First-principles data

AgGaSe$_{2}$ [Pmn2$_{1}$, No. 31]; PET-OMat-S (machine-learned potential); V/N: 26 Å^3/atom; vs measured: AgGaSe2 (I-42d): volume 24.42 Å³/atom (diffraction)
BePb$_{4}$SSe$_{4}$ [I4/m, No. 87]; PET-MAD-S 1.6 (machine-learned potential); V/N: 26 Å^3/atom
TiAg$_{3}$ [I4/mmm, No. 139]; HSE; V/N: 17 Å^3/atom
Na$_{2}$YBiO$_{4}$ [P2/m, No. 10]; OFR2; V/N: 14 Å^3/atom
W2Mo3N5 [P-6m2]; GGA-PBEsol; V/N: 10 Å^3/atom
CoNi$_{4}$Ru$_{2}$Al$_{4}$ [P3m1, No. 156]; GGA-PBEsol; V/N: 13 Å^3/atom
chalcopyrite MgSiAs2 [I-42d], -4.5% biaxial strain in the (100) plane; r²SCAN; V/N: 22 Å^3/atom
MgGeO$_{3}$ [P2$_{1}$/m, No. 11], +1.5% strain applied along the [010] axis; HSE06+D3; V/N: 12 Å^3/atom; vs measured: unstrained MgGeO3 (C2/c): volume 10.88 Å³/atom (293 K, diffraction)
Zn2Hg3SSe4 [R3m]; r²SCAN; V/N: 26 Å^3/atom
ZnIrBr$_{6}$ [R$\bar{3}$, No. 148]; SevenNet-l3i5 (machine-learned potential); V/N: 26 Å^3/atom
CrMoN$_{2}$ [P4/mmm, No. 123], under 6 GPa pressure; SevenNet-0 (machine-learned potential); V/N: 10 Å^3/atom
Cu₂HgSSe₃Sn [#8]; PET-OMat-S+D3(BJ) (machine-learned potential); V/N: 24 Å^3/atom
FeRhPt$_{4}$ [Amm2, No. 38]; r²SCAN; V/N: 15 Å^3/atom
TiSn$_{2}$PtS$_{8}$ [Cm, No. 8], under 4 GPa pressure; r²SCAN+rVV10; V/N: 19 Å^3/atom
Li3UO4 [Pmmm]; GGA-PBEsol; V/N: 11 Å^3/atom
HfTi2PdNi3P4 [Pm]; r²SCAN; V/N: 14 Å^3/atom
La2Ru3CoIn4 [P-4m2]; GGA-PBEsol; V/N: 21 Å^3/atom
cubic perovskite BaTiO$_{3}$, under biaxial strain of -0.8% in the (001) plane; rigid-ion Morse (force field); V/N: 13 Å^3/atom; vs measured: unstrained BaTiO3 (Pm-3m): volume 12.86 Å³/atom (diffraction)
MoP$_{2}$ [C2/m, No. 12]; r²SCAN; V/N: 15 Å^3/atom
C$_{6}$H$_{4}$BCl$_{3}$N$_{2}$Te [C2/m, No. 12]; rVV10; V/N: 15 Å^3/atom
Ga$_{6}$P$_{2}$AsSb$_{3}$ [P3m1, No. 156], under biaxial strain of -1% in the (0001) plane; MS-B86bl; V/N: 25 Å^3/atom
Mg$_{4}$Zr$_{4}$CuPd$_{7}$ [Cm, No. 8]; HSE; V/N: 18 Å^3/atom
Ru6In5Sn [Cmmm], -2% biaxial strain in the (001) plane; MACE-MPA-0 (machine-learned potential); V/N: 17 Å^3/atom
Ta$_{2}$RhPt [Cmmm, No. 65]; r²SCAN; V/N: 16 Å^3/atom
Ru8Ga [I4/mmm]; GGA-PBEsol; V/N: 14 Å^3/atom
Mg$_{2}$In$_{4}$AlZnSn$_{4}$ [I222, No. 23], under biaxial strain of -1% in the (010) plane; r²SCAN; V/N: 24 Å^3/atom
In$_{6}$Al$_{2}$P$_{3}$As$_{5}$ [R3m, No. 160]; GGA-PBEsol; V/N: 26 Å^3/atom
CaYB$_{2}$Se$_{6}$ [R$\bar{3}$, No. 148]; BLYP; V/N: 28 Å^3/atom
ScAuAl [P$\bar{6}$2c, No. 190], under biaxial strain of +1.6% in the (10$\bar{1}$0) plane; GGA-PBEsol; V/N: 18 Å^3/atom
TaAlSi [P21/m], +1.5% biaxial strain in the (010) plane; GGA-PBEsol; V/N: 16 Å^3/atom
Ti$_{4}$CrC$_{2}$N$_{3}$ [I4mm, No. 107]; GGA-PBEsol (remark: not the ground state); V/N: 9 Å^3/atom
TaRuCo$_{2}$ [P4/mmm, No. 123], -1.2% strain applied along the [100] axis; r²SCAN; V/N: 13 Å^3/atom